DFT results

At the r2SCAN level, L21 GaMnFe2 in Fm-3m, No. 225 (remark: not the ground state) shows an atomic volume of 12.4 Å³ per atom.
According to r2SCAN, rhombohedral Ga4CdP4Se in R3m, No. 160 (under uniaxial strain of -1% in the [0001] direction) has a static k value of 11.4.
According to SevenNet-0 (machine-learned potential), monoclinic FeCr2S4 (iron chromium sulfide) in C2/m, No. 12 ((001)-plane biaxial strain: -2.4%) has a total energy per atom referenced to zero strain of 5.224 meV/atom and a mean in-plane stress (negative in compression) of -2.768 GPa.
According to PET-OMAD-S (machine-learned potential), CsCl-type TlLi has a bulk modulus K of 32 GPa.
At the PBEsol level, Cu2ZnTiS4 in I-42m shows a polycrystalline shear modulus in the Voigt-Reuss-Hill approximation of 19.81 GPa, an E_Hill of 55.30 GPa, a single-crystal elastic constant C11 of 107.9 GPa, a single-crystal elastic constant C12 of 85.49 GPa and a single-crystal elastic constant C13 of 76.57 GPa.
At the DD-RSH-CAM level, rhombohedral SnLu2MgO6 in R-3, No. 148 shows a theoretical lowest direct bandgap of 7.202 eV.
At the vdW-DF2 level, trigonal V2ZrS4Se2 in P-3m1, No. 164 shows an atomic volume of 22.8 Å³ per atom.
At the MS1 level, Ti2Si in P4/nmm shows a density of states within about 0.2 eV of the Fermi energy of 0.873 states/eV per atom and an energy relative to the P-62m phase of 67.62 meV/atom.
According to r2SCAN, tetragonal Mg4BeSe5 in I-4, No. 82 (in the BeCd4Se5 lattice) has a minimum optical phonon frequency ω_min at the Γ point (imaginary modes negative) of 96.14 cm⁻¹, an average ε∞ of 4.504, an orientationally averaged refractive index in the long-wavelength limit of 2.122 and an optical birefringence (extraordinary minus ordinary) of 0.002.
According to PBEsol, orthorhombic CdSr2BaTe4 in Cmmm, No. 65 (remark: doubtful) has a static k value of 21.8.
At the PET-OMat-S (machine-learned potential) level, tetragonal Ga2CoSe4 in I-42m, No. 121 (in the MnGa2Se4 lattice) shows a highest zone-center phonon frequency of the computed cell of 253.9 cm⁻¹.
According to HISS+SOC, trigonal Mo2WS5Te in P3m1, No. 156 ((0001)-plane biaxial strain: +1%) has a theoretical bandgap of 0.00 eV.
At the HSE06 level, rhombohedral RuLaBa2O6 in R-3, No. 148 (remark: not the ground state; doubtful: two programs disagree under PBEsol) shows a minimum optical phonon frequency ω_min at the Γ point (imaginary modes negative) of 35.16 cm⁻¹.
At the PET-OMat-S (machine-learned potential) level, PdZnIn4 in P4/mmm shows a single-crystal elastic constant C44 of 21.34 GPa, an isotropic Poisson ratio (VRH) of 0.318, a longitudinal acoustic velocity (polycrystalline average) of 3.114 km/s, a shear sound speed (polycrystalline) of 1.608 km/s and a θD from the mean sound velocity of 187.0 K.
According to HSE06, tetragonal PdNb2 in I4/mcm, No. 140 (in the Nb2Ni lattice) has a density of states within about 0.2 eV of the Fermi energy of 0.841 states/eV per atom.
At the r²SCAN+SOC level, trigonal Nb2W4C3Si3 in P3m1, No. 156 shows an atomic volume of 12.9 Å³ per atom.
At the r2SCAN level, rhombohedral CoRbF6 in R-3m, No. 166 shows a magnetic moment of 0.25 Bohr magnetons per atom.
As measured, Mg2GeO4 (spinel, Fd-3m) has a refractive index of 1.768 (at 589 nm). According to HSE06+BSE, trigonal Mg2GeO4 (magnesium orthogermanate) in P-3m1, No. 164 has a ground-state direct-exciton binding energy of 0.690 eV and a refractive index at 589 nm including excitonic effects of 1.815.
According to TM, rhombohedral AlRuLa2O6 in R-3, No. 148 has a magnetic moment of 0.10 Bohr magnetons per atom.
At the LDA level, tetragonal Cu2PSe4 in I-42m, No. 121 (remark: doubtful: it includes the strain energy of another functional's geometry) shows a formation enthalpy of 0.03 eV/atom.
At the PBEsol level, ZnHg3Se4 in Amm2 shows an atomic volume of 27.3 Å³ per atom.
In experiments on OsP2 (Pnnm), the formation enthalpy is -33 kcal/mol, or -0.477 eV/atom (298 K). According to r2SCAN, marcasite-type osmium diphosphide has a formation enthalpy of -0.61 eV/atom.
At the HSE06 level, orthorhombic GaFe5 in Cmmm, No. 65 shows a formation enthalpy of -0.10 eV/atom.
According to HSE06, tetragonal NiCoIrTa in I-4m2, No. 119 has a density of states within about 0.2 eV of the Fermi energy of 0.312 states/eV per atom, a spin polarisation of the electronic states near the Fermi level of -2.00 % and a maximum local spin moment of 1.994 Bohr magnetons.
According to PBEsol, Hf2Ta3WC6 in P-3m1 has a minimum optical phonon frequency ω_min at the Γ point (imaginary modes negative) of 78.88 cm⁻¹.
Experiment gives K2PdBr4 (P4/mmm) an optical gap of 1.82 eV (single crystal, 8 K, optical absorption). At the HSE06 level, tetragonal K2PdBr4 (potassium tetrabromopalladate) in I4/mmm, No. 139 shows a theoretical bandgap of 2.78 eV.
According to vdW-DF3-opt2, cubic Mg4TeS3 in P-43m, No. 215 has a shear sound speed (polycrystalline) of 2.533 km/s and a θD from the mean sound velocity of 289.2 K.
At the PBEsol level, tetragonal NbTa5Ti2 in I4/mmm, No. 139 shows a minimum optical phonon frequency ω_min at the Γ point (imaginary modes negative) of 62.86 cm⁻¹, an ab-plane electron-phonon resistivity at 300 K of 37.24 uOhm cm, a phonon-limited resistivity along the c axis at 300 K of 32.08 uOhm cm, an electron-phonon coupling constant λ of 1.619 and an electronic mean free path at T = 300 K of 1.571 nm.
According to PET-OMat-S (machine-learned potential), Na3Li5Te4 in P-43m has an atomic volume of 27.0 Å³ per atom.
According to PET-MAD-S 1.6 (machine-learned potential), TiNbWAl in P4mm (at 2.5 GPa) (remark: without LO-TO splitting) has an ω_max(Γ) of 312 cm⁻¹.
According to HSE06, rhombohedral B2NP in R3m, No. 160 has a theoretical lowest direct bandgap of 2.280 eV, a polycrystalline shear modulus in the Voigt-Reuss-Hill approximation of 197.0 GPa, an E_Hill of 461.5 GPa, a single-crystal elastic constant C11 of 464.4 GPa, a single-crystal elastic constant C12 of 116.7 GPa and a single-crystal elastic constant C13 of 77.96 GPa.
Measurements on Ga3AlN4 (alloy, P63mc) find a band gap of 3.95 eV (film, 106 nm, 300 K, spectroscopic ellipsometry). At the PBEsol+D3(BJ) level, Ga3AlN4 in Amm2 (+3% uniaxial strain along [001], other dimensions held) shows a theoretical bandgap of 2.02 eV.